First-principles data

Crystal, Symmetry, System, Method, Remark, Result, measured
CaMoSiO5, "C2/c, monoclinic", -, HSE03, -, computed widest gap near the Fermi level 2.013 eV; computed gap between filled and empty levels 0.969 eV; largest spin moment on one atom 1.198 μB, -
In2Ga4N5As, "P3, trigonal", -, DD-r2SCANH, -, computed widest gap near the Fermi level 1.943 eV; computed gap between filled and empty levels 1.943 eV, -
hexagonal perovskite Ba5Ta4O15, -, "As_O (site 3 of 3), on 1 of 15 sublattice sites", HSE06, -, computed widest gap near the Fermi level 1.207 eV; computed gap between filled and empty levels 0.000 eV, "undoped Ba5Ta4O15 (P-3m1): band gap = 3.98 eV (powder, UV-vis diffuse reflectance)"
CsLiMgS2, "I-4m2, tetragonal", -, HSE06, -, computed widest gap near the Fermi level 4.345 eV; computed gap between filled and empty levels 4.345 eV, -
Sr4NiO6, R-3c, -, r2SCANh, doubtful, computed widest gap near the Fermi level 2.530 eV, -
HgPF6Br, -, "In_Hg in a sheet, 25% In substitution", HSE06, doubtful, computed widest gap near the Fermi level 2.881 eV, -
CuBSe2, "Pna21, orthorhombic", "Te_Se (site 1 of 2), on 1 of 16 sublattice sites", r²SCAN, -, computed widest gap near the Fermi level 1.808 eV; computed gap between filled and empty levels 1.808 eV, -
Co3C2Se2O10, "C2/m, monoclinic", "Ir_Co (site 1 of 2), on 1 of 6 sublattice sites", PBEsol0, -, computed widest gap near the Fermi level 2.188 eV; computed gap between filled and empty levels 0.539 eV; net spin moment of the cell 14 μB; largest spin moment on one atom 2.690 μB, -